Simulation summary

Compound & Symmetry & Case & Method & Remark & Result & experiment \\
\hline
stannite Cu2CdGeSe4 & I-42m & Ga substituting for Ge, 1 in 4 & r2SCAN+rVV10 & - & calculated largest gap near E_F 0.240 eV; calculated E_gap (HOMO-LUMO) 0.000 eV & undoped Cu2CdGeSe4 (I-42m): band gap = 1.29 eV (300 K) \\
stannite Cu2HgSe4Sn & - & vanadium substitutional on Sn, 1 out of 5 & HISS & - & calculated largest gap near E_F 0.758 eV; calculated E_gap (HOMO-LUMO) 0.758 eV; total spin moment per cell 1 μB; highest spin magnetic moment among all atomic sites 1.551 μB & undoped Cu2HgSe4Sn (stannite, I-42m): band gap = 0.17 eV (300 K, direct) \\
O2Si & P1 & neutral C in an interstitial position (C_i), 24-atom supercell & DSH & doubtful & calculated largest gap near E_F 7.158 eV & undoped O2Si (phase not stated): band gap = 9.0 eV (300 K) \\
monoclinic Cu2S3Si & Cc & In substitutional on Si (In_Si), 1 out of 6 & HSE06 & - & calculated largest gap near E_F 2.208 eV; calculated E_gap (HOMO-LUMO) 0.000 eV & undoped Cu2S3Si (Cc): band gap = 2.56 eV (powder) \\
triclinic CuWO4 & P-1 & Ca substituting for W, 1 in 4 & HSE06 & not the ground state & calculated largest gap near E_F 1.719 eV; calculated E_gap (HOMO-LUMO) 1.719 eV; total spin moment per cell 2 μB; highest spin magnetic moment among all atomic sites 0.782 μB & undoped CuWO4 (P-1): band gap = 2.3 eV \\
AgC4N3 & Ima2 & In substitutional on Ag (In_Ag), 1 out of 4 & r2SCAN+D3(BJ) & - & calculated largest gap near E_F 3.071 eV; calculated E_gap (HOMO-LUMO) 3.071 eV & - \\
chalcopyrite BCuS2 & - & C substitutional on B (C_B), 1 out of 10 & DD-r2SCANH & - & calculated largest gap near E_F 1.206 eV; calculated E_gap (HOMO-LUMO) 1.004 eV; total spin moment per cell 1 μB; highest spin magnetic moment among all atomic sites 0.179 μB & undoped BCuS2 (I-42d): band gap = 3.61 eV (powder, UV-Vis diffuse reflectance) \\
weberite O7Sb2Sr2 & - & neutral Sb vacancy defect (v_Sb) (site 1 of 2), 44-atom supercell & r2SCAN+D4 & doubtful & calculated largest gap near E_F 0.806 eV & undoped O7Sb2Sr2 (Imma): band gap = 3.86 eV \\